When NiMgP (P4/nmm, No. 129) is calculated with PET-OMAD-S (machine-learned potential) (remark: without LO-TO splitting), the highest zone-center phonon frequency is 350 cm⁻¹.
When HgCdMg2S2Se2 (Pmm2, No. 25) ((010) in-plane biaxial strain of +3%, no out-of-plane cell relaxation) is calculated with r2SCAN (remark: without LO-TO splitting), the highest zone-center phonon frequency is 294 cm⁻¹.
When YGaCO (R-3m) is calculated with MACE-MPA-0 (machine-learned potential) (remark: without LO-TO splitting), the highest zone-center phonon frequency is 560 cm⁻¹.
When Cs2SrCd2S4 (C2/m) is calculated with r2SCAN (remark: without LO-TO splitting), the highest zone-center phonon frequency is 290 cm⁻¹.
When CdHgBeTe3 (Imm2, No. 44) (cell parameters taken from BeHgZnTe3) is calculated with MACE-MPA-0 (machine-learned potential) (remark: without LO-TO splitting), the highest zone-center phonon frequency is 474 cm⁻¹.
When IrPbAgH6 (P3m1, No. 156) is calculated with r2SCAN (remark: without LO-TO splitting), the highest zone-center phonon frequency is 2056 cm⁻¹.
When NaCuHgHfSSe3 (P1) is calculated with r2SCAN (remark: without LO-TO splitting), the highest zone-center phonon frequency is 354 cm⁻¹.
We ran PBEsol on GaCa2Sr (P4mm, No. 99) (remark: without LO-TO splitting) and found that its highest zone-center phonon frequency is 160 cm⁻¹.
When SnSTe (P-3m1, No. 164) is calculated with rVV10 (remark: without LO-TO splitting), the highest zone-center phonon frequency is 267 cm⁻¹.
We ran PBEsol on LuSbSe (I4/mmm, No. 139) (remark: without LO-TO splitting) and found that its highest zone-center phonon frequency is 170 cm⁻¹.
When Ca2NiPtGa (Imm2) (at 1.5 GPa) is calculated with PBEsol (remark: without LO-TO splitting), the highest zone-center phonon frequency is 240 cm⁻¹.
When AlIn2PSb2 (I-4m2, No. 119) is calculated with PBEsol (remark: without LO-TO splitting), the highest zone-center phonon frequency is 326 cm⁻¹.
We ran EAM (force field) on MgPd5 (Cmmm) (+1.2% biaxial strain in the (001) plane) (remark: without LO-TO splitting) and found that its highest zone-center phonon frequency is 345 cm⁻¹.
When Sn4Se3Te (R-3m) is calculated with PET-MAD-S 1.6 (machine-learned potential) (remark: without LO-TO splitting), the highest zone-center phonon frequency is 162 cm⁻¹.
When Cd4MgS2Se3 (R3m, No. 160) is calculated with r2SCAN (remark: without LO-TO splitting), the highest zone-center phonon frequency is 322 cm⁻¹.
When Zn4CuIr (P4/mmm, No. 123) is calculated with PBEsol (remark: without LO-TO splitting), the highest zone-center phonon frequency is 213 cm⁻¹.
We ran PET-OMat-S (machine-learned potential) on Rh2FeTi3 (P4/mmm, No. 123) (cell parameters taken from Zr3FeRh2) (remark: without LO-TO splitting) and found that its highest zone-center phonon frequency is 195 cm⁻¹.
When AlIn4As2Sb3 (Imm2, No. 44) is calculated with r2SCAN (remark: without LO-TO splitting), the highest zone-center phonon frequency is 319 cm⁻¹.
When YMg5 (Cmmm, No. 65) (strained +3.6% in shear between [001] and [100]) is calculated with r2SCAN (remark: without LO-TO splitting), the highest zone-center phonon frequency is 246 cm⁻¹.
When SnNi4SiO8 (F-43m, No. 216) (2 GPa) is calculated with SevenNet-l3i5 (machine-learned potential) (remark: without LO-TO splitting), the highest zone-center phonon frequency is 782 cm⁻¹.
We ran PET-OMAD-S (machine-learned potential) on Mg2Ge (Pnma, No. 62) (remark: without LO-TO splitting) and found that its highest zone-center phonon frequency is 289 cm⁻¹.
When Al3GaAs2Sb2 (P-4m2, No. 115) is calculated with PBEsol (remark: without LO-TO splitting), the highest zone-center phonon frequency is 354 cm⁻¹.
We ran BEEF-vdW on Al3Ag (Pmmm, No. 47) (remark: without LO-TO splitting) and found that its highest zone-center phonon frequency is 289 cm⁻¹.
We ran PBEsol on C54 TiSi2 (biaxially strained by -3.6% in the (001) plane) (remark: without LO-TO splitting) and found that its highest zone-center phonon frequency is 451 cm⁻¹.
We ran r2SCAN on HgBe3S3Se (P3m1, No. 156) (remark: without LO-TO splitting) and found that its highest zone-center phonon frequency is 638 cm⁻¹.
Experiment gives unstrained As2Te3 (R-3m) a highest zone-centre phonon of 198.3 cm⁻¹ (powder, 295 K, Raman scattering). When rhombohedral As2Te3 (biaxially strained by +0.8% in the (0001) plane) is calculated with BEEF-vdW (remark: without LO-TO splitting), the highest zone-center phonon frequency is 189 cm⁻¹.
We ran r2SCAN on AgPd2Sc (P4/mmm, No. 123) (cell parameters taken from ScPd2Cu) (remark: without LO-TO splitting) and found that its highest zone-center phonon frequency is 254 cm⁻¹.
We ran r2SCAN on ZrIn2F6 (C2/m, No. 12) ([100] axis strained uniaxially by -2%) (remark: without LO-TO splitting) and found that its highest zone-center phonon frequency is 582 cm⁻¹.
We ran PET-OMAD-S (machine-learned potential) on β-Cu3Ti ([100] axis strained uniaxially by -1%) (remark: without LO-TO splitting) and found that its highest zone-center phonon frequency is 275 cm⁻¹.
When Cd2SeTe (P3m1) is calculated with r2SCAN (remark: without LO-TO splitting), the highest zone-center phonon frequency is 173 cm⁻¹.
When MoTiN2 (Pnnm, No. 58) is calculated with PET-MAD-S 1.6 (machine-learned potential) (remark: without LO-TO splitting), the highest zone-center phonon frequency is 541 cm⁻¹.
We ran PET-OMat-S (machine-learned potential) on SnMn (P6/mmm, No. 191) (remark: without LO-TO splitting) and found that its highest zone-center phonon frequency is 250 cm⁻¹.